DFT results

| Formula | Space group | System | Functional | Remark | Calculated energy band gap [eV] | lab value |
|---|---|---|---|---|---|---|
| CdMoF6 | R-3 | +1.6% biaxial strain in the (0001) plane, other dimensions held | HSE06 | doubtful: it relaxed to a cell whose proportions differ from the given one's by over 8% | 2.32 | - |
| Cu2SiSe3 | Cmc21 | - | LDA | - | 0.58 | - |
| O4 Pb1 W1 | P213, #198 | - | HSE06 | - | 5.70 | O4 Pb1 W1 (I41/a): band gap 4.7 eV (thermoluminescence and photocurrent) |
| fcc iridium | - | (110) biaxial strain, ε = -1.5% | optB88-vdW | - | 0.00 | unstrained Ir (Fm-3m): band gap 0 eV (a metal, no gap) |
| Pd5 Si1 V1 | P4/mmm, #123 | - | LDA | - | 0.00 | - |
| Mg2AgAuO4 | Cmmm | - | MS1 | - | 0.00 | - |
| AlB2-type NbB2 | P6/mmm | - | HSEsol | - | 0.00 | band gap 0 eV (a metal, no gap) |
| B5 C1 Si4 Ti10 | Pm, #6 | uniaxially strained by -0.5% along [100] | HSE06 | - | 0.00 | - |
| Fe6 Ni7 Pt1 | P4/mmm, #123 | - | r²SCAN | - | 0.00 | - |
| Ag1 Cs4 Li3 Te8 Ti2 | C2, #5 | - | B3LYP | - | 2.47 | - |
| Ti2CrCN2 | Fmm2 | at 4 GPa | HSE06 | - | 0.00 | - |
| Sc4InAl2N7 | R-3m | - | HSE06 | - | 1.80 | - |
| Ca2 Ge2 Ir3 P2 Pd1 | C2, #5 | - | PBEsol | - | 0.00 | - |
| Cu2 Pt3 Zn3 | Immm, #71 | - | r²SCAN | - | 0.00 | - |
| Ag2 S2 Sn1 Te1 | Cmc21, #36 | uniaxially strained by +0.5% along [100] | HSE06 | - | 1.21 | - |
| Fe3SnTe2 | P63/mmc | - | HSE03 | - | 0.00 | - |
| C3 N4 Zr7 | R-3m, #166 | uniaxially strained by -1% along [11-20] | PBEsol | - | 0.00 | - |
| Br1 Cl5 Cs2 Mn1 | I4mm, #107 | parallel spin alignment | HSE06 | - | 1.86 | - |
| Al1 Ga1 In2 S4 | C2, #5 | - | HSE06 | - | 0.87 | - |
| Cr1 Ga1 Pt1 | P3m1, #156 | - | r²SCAN | - | 0.00 | - |
| In3 O4 V1 | Imm2, #44 | - | PBEsol | - | 0.98 | - |
| Sr2IrPt3In4 | P-4m2 | - | HSE06 | - | 0.00 | - |
| monoclinic indium niobate | - | - | HISS | - | 5.71 | - |
| beta-GaS | P63/mmc | +1.5% uniaxial strain along [11-20] | r²SCAN0 | - | 3.24 | unstrained GaS (P63/mmc): band gap 2.5 eV |